FeB-type YPt (Pnma) | vdW-DF3-opt2 | formation energy from the elements -1.3 eV per atom; vs experiment: formation enthalpy -208 kJ/mol (powder, direct synthesis calorimetry at 1473 K)
CdI2-type TiCl2 (P-3m1) | DFT-HSE06 | formation energy from the elements -1.8 eV per atom; vs experiment: formation enthalpy -515 kJ/mol (CdI2 type)
tetragonal Ni2LuB2C (I4/mmm) | optB86b-vdW | formation energy from the elements -0.5 eV per atom
jalpaite (CuAg3S2) | revPBE | formation energy from the elements 0.0 eV per atom